With DFT-PBEsol, we obtain for K2NiF4-type O4Sr2V (-0.75% biaxial strain parallel to (110)) a cell volume per atom of 13 Å3/atom. As measured, unstrained O4Sr2V (I4/mmm) has a volume of 13.22 Å³/atom (diffraction).